Computed values

## trigonal WMoN2 (P-3m1), (0001) plane strained biaxially by +1%
DFT-PBEsol results
cell length a: 2.860 Å
unit-cell edge length c: 5.660 Å
mass per unit volume: 12.75 g cm⁻³
mean nearest-neighbour distance: 2.172 Å
smallest first-neighbour distance of nitrogen: 2.169 Å
d_max from N to its first coordination shell: 2.180 Å

## tetragonal In2AlSb3 (I-4m2), (001) plane strained biaxially by +1%
DFT-r2SCAN results
strain along the (001) plane normal: -1.044 %

## monoclinic Co2PdNiGe4 (Pm)
PET-OMat-S (machine-learned potential) results
V/N: 14.2 Å³/atom

## α-nickel sulphide (P63/mmc), -1.5% [1-100] uniaxial strain
DFT-PBE results
V/N: 13.3 Å³/atom
experiment: unstrained NiS (P63/mmc): volume = 13.60 Å³/atom (diffraction)

## Li2MnF6 (P-31c), +1.5% uniaxial strain along [0001]
DFT-PBE results
mean transverse normal strain: -0.240 %

## zinc blende ZnS, (001) plane strained biaxially by +2%
PET-OMAD-S (machine-learned potential) results
E_strain: 4.148 meV/atom
average in-plane normal stress (+ tensile, − compressive): 1.723 GPa

## cubic KLaHfTiO6 (F-43m)
DFT-PBEsol results
V/N: 12.6 Å³/atom

## NaTl-type LiCd
DFT-r2SCAN results
lowest zone-centre optic mode frequency (negative when imaginary): 114.7 cm^-1

## rutile molybdenum(IV) oxide (P42/mnm), +3.6% [001] uniaxial strain
DFT-PBE results
calculated bandgap energy: 0.00 eV

## L10 MnPd (P4/mmm)
rSCAN results
near-Fermi-level density of states (DOS, window half-width ≈ 0.4 eV): 0.349 states/eV per atom
maximum atom-resolved spin moment: 3.999 μB
experiment: MnPd (CuAuI type, P4/mmm): ordered moment = 4.4 μB (for Mn, 298 K, neutron diffraction)

## La3Ni2B2N3 (I4/mmm), -1.2% biaxial strain in the (001) plane
DFT-PBEsol results
near-Fermi-level density of states (DOS, window half-width ≈ 0.2 eV): 0.404 states/eV per atom
E_strain: 3.474 meV/atom
average in-plane normal stress (+ tensile, − compressive): -3.200 GPa

## trigonal CaZnO2 (P3m1)
GW (G0W0@PBE) results
calculated bandgap energy: 3.06 eV

## hexagonal Hg2Bi (P6/mmm)
LAK results
mean carrier speed at the Fermi energy: 9.248 10⁵ m/s

## MoCr3O8 (P2/m), -2.4% uniaxial strain along [001]
LAK results
near-Fermi-level density of states (DOS, window half-width ≈ 0.4 eV): 0.271 states/eV per atom
spin polarization P close to the Fermi level: 78.84 %
maximum atom-resolved spin moment: 2.561 μB

## monoclinic AgCrZrS4 (P2/m)
DFT-PBEsol results
net spin moment: 0.43 μB per atom

## monoclinic HfZr2N3 (C2/m), -1% [001] uniaxial strain
SevenNet-0 (machine-learned potential) results
E_strain: 0.888 meV/atom
uniaxial stress (+ tensile, − compressive): -2.338 GPa

## tetragonal Cu2ZnO4 (I41/amd), (100) plane strained biaxially by -1.5%
DFT-PBEsol results
E_strain: 3.307 meV/atom
average in-plane normal stress (+ tensile, − compressive): -2.925 GPa

## orthorhombic W2TiVO8 (Immm), (001) plane strained biaxially by -2.4%
DFT-HSE06 results
remark: not the ground state
maximum atom-resolved spin moment: 1.461 μB

## cubic AgAl5Te8 (F-43m)
DFT-PBE results
remark: doubtful
near-Fermi-level density of states (DOS, window half-width ≈ 0.4 eV): 0.091 states/eV per atom

## boron nitride, two-dimensional crystal, +2% in-plane biaxial strain
non-SCC DFTB+LJ (tight binding) results
lowest zone-centre optic mode frequency (negative when imaginary): 709.5 cm^-1

## orthorhombic HfWSbP (Imm2), (001) plane strained biaxially by +2.4%, remaining dimensions unchanged
DFT-PBE results
remark: doubtful
near-Fermi-level density of states (DOS, window half-width ≈ 0.2 eV): 0.174 states/eV per atom
mean carrier speed at the Fermi energy: 3.677 10⁵ m/s

## NbC (F-43m), +1.5% uniaxial strain along [111], other dimensions held
DFT-PBEsol results
near-Fermi-level density of states (DOS, window half-width ≈ 0.2 eV): 0.497 states/eV per atom
mean carrier speed at the Fermi energy: 5.366 10⁵ m/s
E_strain: 2.873 meV/atom
uniaxial stress (+ tensile, − compressive): 4.685 GPa

## orthorhombic MnFePtNi (Pmmm), (010) plane strained biaxially by +3%
DFT-PBEsol results
remark: not the ground state
V/N: 12.4 Å³/atom

## LaLuAl2O6 (P-3m1), at 6 GPa
rev-vdW-DF2 results
calculated bandgap energy: 3.48 eV

## Cs2Pb2Cl3Br3 (P-4m2), +2% biaxial strain in the (001) plane
DFT-HSE06 results
calculated bandgap energy: 2.79 eV
experiment: unstrained CsPbBr1.5Cl1.5 (alloy, Pnma): band gap = 2.6 eV (diffuse reflectance)

## rhombohedral SnSiO4 (R-3m)
PBE0@PBE results
calculated bandgap energy: 4.27 eV

## cubic indium trifluoride (Pm-3m), (001) plane strained biaxially by -3.6%, remaining dimensions unchanged
HSE06@PBE results
calculated bandgap energy: 6.38 eV
experiment: unstrained InF3 (R-3c): band gap = 8.2 eV

## orthorhombic MgNiZn (Imma)
SevenNet-l3i5 (machine-learned potential) results
lowest zone-centre optic mode frequency (negative when imaginary): 52.86 cm^-1

## trigonal Zn2SeTe (P3m1), (0001) plane strained biaxially by +3%
Stillinger-Weber (force field) results
V/N: 26.6 Å³/atom

## Nb2TiN3 (P2/m)
DFT-PBE results
formation energy from the elements: -1.25 eV/atom

## tetragonal BaMn2Bi2 (I4/mmm)
DFT-PBEsol results
remark: not the ground state
V/N: 27.2 Å³/atom

## trigonal HfTaNbC3 (P3m1)
LAK results
near-Fermi-level density of states (DOS, window half-width ≈ 0.4 eV): 0.257 states/eV per atom